Simulation summary

Q: What does r2SCAN+D3(BJ) give for Pb2CdI6 (lead cadmium iodide) in P-31m, #162?
A: The volume per atom is 41 Å³/atom.

Q: What does DFT (r2SCAN) give for Ga4P2BiSb in P-4m2?
A: The volume per atom is 25 Å³/atom.

Q: What does PET-OMAD-S (machine-learned potential) give for RuCoAl2 in Fm-3m?
A: The volume per atom is 12 Å³/atom.

Q: What does DFT (r2SCAN) give for Ga2Al3O8 (gallium aluminum oxide) in C2/m, #12 (biaxially strained by +2% in the (010) plane)?
A: The volume per atom is 10 Å³/atom.

Task: estimate the DFT (r2SCAN) result for Sn7C (tin carbide) in Pm, #6.
Answer: volume per atom 30 Å³/atom

Q: What does r2SCAN+rVV10+SOC give for Pb2GeSn in Pmm2?
A: The volume per atom is 35 Å³/atom.

Q: What does rVV10+SOC give for ZnThN2 (zinc thorium nitride) in Pmmn, #59?
A: The volume per atom is 16 Å³/atom.

Task: estimate the GFN1-xTB (tight binding) result for Al3AsGa2P4 in Imm2, #44 (at 4 GPa).
Answer: volume per atom 21 Å³/atom

Experimentally, Si2Zr (Cmcm) at ambient pressure has a volume of 16.71 Å³/atom (diffraction).
Task: estimate the MS-PBEl result for C49 Si2Zr (at 6 GPa).
Answer: volume per atom 16 Å³/atom

Q: What does PBEsol+D3(BJ) give for Al3NP2 in Imm2, #44?
A: The volume per atom is 16 Å³/atom.

Q: What does SCAN+rVV10 give for Ba2GaTaO6 in P4/mmm?
A: The volume per atom is 13 Å³/atom.

Task: estimate the optPBE-vdW result for Br4Cs3Fr2H in Cm, #8.
Answer: volume per atom 47 Å³/atom